{"compound": "rhombohedral Ga5N2PAs2", "space_group": "R3m, No. 160", "system": "(0001)-plane biaxial strain: -2.4%", "method": "DFT-r2SCAN", "electronic density of states near the Fermi level (within about 0.2 eV) [states/eV per atom]": 0.055, "E(ε) − E(0) [meV/atom]": 13.29, "direction-averaged in-plane stress σip (positive for tension) [GPa]": -5.245}
{"compound": "CdGaSbS", "space_group": "R3m", "system": "-1.5% biaxial strain in the (11-20) plane", "method": "DFT-r2SCAN", "cell length a [angstrom]": 4.225, "c-axis lattice parameter [angstrom]": 20.44, "density [g cm⁻³]": 5.228, "mean nearest-neighbour (NN) spacing [angstrom]": 2.458, "minimum first-shell distance around Sb [angstrom]": 2.594, "longest center-to-vertex distance in the Sb coordination polyhedron [angstrom]": 2.763}
{"compound": "Zr4NiPt3Ge4", "space_group": "Pm", "system": "+3% uniaxial strain along [010], other dimensions held", "method": "DFT-PBEsol", "electronic density of states near the Fermi level (within about 0.4 eV) [states/eV per atom]": 0.373, "E(ε) − E(0) [meV/atom]": 11.73, "σ (uniaxial, tension positive) [GPa]": 7.590}
{"compound": "monoclinic NiAlCl6", "space_group": "C2/m, No. 12", "method": "rev-vdW-DF2", "magnetic moment [μB/atom]": 0.12}
{"compound": "Pb4Ga4GeS12", "space_group": "P-421c", "system": "+3.6% biaxial strain in the (001) plane, other dimensions held", "measured": "unstrained Pb4Ga4GeS12 (P-421c): band gap 2.35 eV (optical spectrum)", "method": "DFT-HSE06", "calculated electronic band gap [eV]": 3.37}
{"compound": "rhombohedral CoAgAl6", "space_group": "R3m, No. 160", "method": "PBEsol+DMFT", "calculated electronic band gap [eV]": 0.00}
{"compound": "CoNi", "space_group": "Pmma", "method": "PBEsol+DMFT", "largest lasting magnetic moment of any d shell in the paramagnetic regime [μ_B]": 1.012, "largest instantaneous d-shell magnetic moment [μ_B]": 1.668, "mass enhancement factor": 2.441}
{"compound": "monoclinic CdGeBr4", "space_group": "C2/m, No. 12", "method": "DD-PBE0", "calculated minimum direct energy gap [eV]": 3.960}
{"compound": "tetragonal La2Ni4CuSi3", "space_group": "P-4m2, No. 115", "method": "MS1", "R at 589 nm [%]": 55.31, "RI at 589 nm": 2.401, "optical extinction coefficient at a wavelength of 589 nm": 3.150, "RI at 193 nm": 1.615, "optical extinction coefficient at a wavelength of 193 nm": 2.031}
{"compound": "monoclinic GdNbO4", "space_group": "C2/c, No. 15", "system": "[010] axis strained uniaxially by +1%", "method": "DFT-HSE06", "magnetic moment [μB/atom]": 1.17}
{"compound": "orthorhombic NbV3Mo2Si2", "space_group": "Pmm2, No. 25", "method": "HISS", "volume [Å³ per atom]": 13.8}
{"compound": "tetragonal RhNi2Cu2Al5", "space_group": "P4mm, No. 99", "system": "(001)-plane biaxial strain: +0.5%", "method": "DFT-HSE06", "calculated electronic band gap [eV]": 0.00}
{"compound": "trigonal SnMo3S2Se6", "space_group": "P3m1, No. 156", "method": "DFT-PBEsol", "remark": "doubtful: it includes the strain energy of another functional's geometry", "formation energy [eV atom⁻¹]": -0.54}
{"compound": "hexagonal TiMoInC", "space_group": "P63mc, No. 186", "method": "DFT-HSE06", "volume [Å³ per atom]": 14.5}
{"compound": "tetragonal Ta3Nb2Rh", "space_group": "P4/mmm, No. 123", "system": "(001)-plane biaxial strain: +1.5%", "method": "MACE-MPA-0 (machine-learned potential)", "E(ε) − E(0) [meV/atom]": 8.609, "direction-averaged in-plane stress σip (positive for tension) [GPa]": 5.110}
{"compound": "SrCd2As2", "space_group": "P-3m1", "method": "DFT-PBEsol", "calculated electronic band gap [eV]": 0.19}
{"compound": "triclinic C6H5FN2", "space_group": "P-1, No. 2", "system": "under 4.5 GPa", "method": "r²SCAN+D4", "remark": "doubtful", "conduction-band effective mass [m_e]": 3.92}
{"compound": "hexagonal WNi7", "space_group": "P-6m2, No. 187", "system": "[1-100] axis strained uniaxially by +3%", "method": "SOGGA11", "calculated electronic band gap [eV]": 0.00}
{"compound": "rhombohedral NaIn4I5", "space_group": "R-3m, No. 166", "system": "(0001)-plane biaxial strain: +3.6%", "method": "HLE17", "calculated electronic band gap [eV]": 2.68}
{"compound": "monoclinic KRuO3", "space_group": "P21/c, No. 14", "system": "+1% (001) biaxial strain, out-of-plane dimension fixed", "method": "DFT-HSE06", "remark": "doubtful: two programs disagree under PBEsol", "maximum local spin moment [μ_B]": 0.492}
{"compound": "rhombohedral CsOsF6", "space_group": "R-3m, No. 166", "system": "+1% axial strain along [1-100] at fixed cross-section", "method": "TPSS", "maximum local spin moment [μ_B]": 1.409}
{"compound": "trigonal Eu2H3I", "space_group": "P-3m1, No. 164", "method": "DFT-HSE06", "formation energy [eV atom⁻¹]": -0.98}
{"compound": "tetragonal SrHfO3", "system": "[110] axis strained uniaxially by -0.75%", "method": "DFT-r2SCAN", "remark": "doubtful", "orientationally averaged effective hole mass (harmonic average) [m_e]": 2.225}
{"compound": "cubic HfScIr2", "space_group": "Pm-3m, No. 221", "method": "DFT-PBEsol", "bulk modulus [GPa]": 191}